First-principles data

- geikielite (TiMgO$_{3}$) in R$\bar{3}$, #148: r2SCAN+rVV10 (remark: doubtful: it includes the strain energy of another functional's geometry) formation energy -3.33 eV per atom [observed: formation enthalpy -1570 kJ/mol (298 K, Kubaschewski's thermochemical tables)]